First-principles data

Crystal & Space group & Case & Functional & Remark & Result & experiment \\
\hline
orthorhombic HfO$_2$ & Pca2$_1$, no. 29 & -2.25% uniaxial strain along [001], other dimensions held & PBEsol & doubtful: two programs disagree under PBEsol & energy relative to the unstrained cell 6.732 meV/atom & - \\
CsAuS2O8 & P-1 & - & MACE-MPA-0 (machine-learned potential) & without LO-TO splitting & highest zone-center phonon 1214 cm-1 & - \\
rhombohedral Bi$_2$CaO$_6$Si & R3, no. 146 & - & LMBJ & doubtful & hole mass (harmonic mean over directions) 2.186 m_e & - \\
rhombohedral LaRbSe$_2$ & R$\bar{3}$m, no. 166 & on the lattice of RbLaS2 & r2SCAN & - & theoretical smallest direct gap 2.722 eV & - \\
trigonal AsGa$_4$P$_2$Sb & P3m1, no. 156 & - & SevenNet-l3i5 (machine-learned potential) & - & lowest optical phonon at the zone centre (negative if imaginary) 44.14 cm⁻¹ & - \\
tetragonal CaGePd$_2$Si & P4/nmm, no. 129 & - & PBEsol & - & bulk modulus 110 GPa & - \\
triclinic C$_4$H$_5$NO$_4$Se & P$\bar{1}$, no. 2 & +2.4% uniaxial strain along [010], other dimensions held & r2SCAN+D3(BJ) & doubtful: it relaxed to a cell whose proportions differ from the given one's by over 8% & energy relative to the unstrained cell 0.289 meV/atom; uniaxial stress, positive in tension 0.356 GPa & - \\
orthorhombic IrRu$_5$ & Cmmm, no. 65 & - & PBEsol & - & volume 13.5 Å³/atom & - \\
Rb2AgLuF6 & Fm-3m & - & HSE06 & - & reflectance at 589 nm 3.275 %; refractive index at 589 nm 1.442; extinction coefficient at 589 nm 0.000; refractive index at 193 nm 1.543; extinction coefficient at 193 nm 0.019 & - \\
tetragonal SeSn$_3$Te$_2$ & I4/mmm, no. 139 & - & r2SCAN & - & lattice constant a 4.431 Å; lattice constant c 18.75 Å; density 6.229 g/cm³; mean distance to the nearest neighbour 3.067 Å; shortest distance from Sn to its first shell of neighbours 2.998 Å; longest distance from Sn to its first shell of neighbours 3.222 Å & - \\
monoclinic As$_3$Fe$_2$Pt$_2$SbZr$_4$ & C2, no. 5 & -3% biaxial strain in the (100) plane & r2SCAN & - & lattice constant a 13.65 Å; lattice constant b 5.911 Å; lattice constant c 5.929 Å; density 9.327 g/cm³; mean distance to the nearest neighbour 2.539 Å; shortest distance from As to its first shell of neighbours 2.522 Å & - \\
orthorhombic GePd$_5$ & Cmme, no. 67 & - & MACE-MPA-0 (machine-learned potential) & without LO-TO splitting & highest zone-center phonon 221 cm-1 & - \\
tetragonal BMn$_2$ & I4/mcm, no. 140 & +1.5% uniaxial strain along [100] & r2SCAN & - & lattice constant c 4.053 Å; density 7.761 g/cm³; mean distance to the nearest neighbour 2.108 Å; shortest distance from B to its first shell of neighbours 2.027 Å; longest distance from B to its first shell of neighbours 2.162 Å; mean transverse strain -0.443 % & unstrained BMn2 (I4/mcm): a = 5.148, c = 4.208 Å (diffraction); unstrained BMn2 (tetragonal, I4/mcm): density = 7.2 g/cm³ (298 K) \\
cubic perovskite O$_3$SiSr & - & -1% biaxial strain in the (001) plane & HSE06 & - & theoretical smallest direct gap 5.606 eV; energy relative to the unstrained cell 2.477 meV/atom; mean in-plane stress, positive in tension -3.844 GPa & - \\
cubic O$_2$Zr & Fm$\bar{3}$m, no. 225 & - & MACE-MPA-0 (machine-learned potential) & - & bulk modulus 231 GPa & O2Zr (cubic, Fm-3m): bulk modulus = 239 GPa (film, nanostructure, nanocrystalline, 5-10 nm grains, stabilizer-free, derived from indentation, nanoindentation) \\
cubic CoMnSnTi & F$\bar{4}$3m, no. 216 & - & r2SCAN & - & shear modulus (Hill average) 116.4 GPa; Young's modulus (Hill average) 291.3 GPa; elastic constant C11 344.3 GPa; elastic constant C12 120.3 GPa; elastic constant C44 119.5 GPa & - \\